DFT results

According to PET-MAD-S 1.6 (machine-learned potential), Mg6SSe5 (#8) has an average volume per atom of 26 A^3/atom.
According to MEAM (force field), bcc Fe has an average volume per atom of 12 A^3/atom. In the lab, it shows a volume of 11.77 Å³/atom (300 K, diffraction).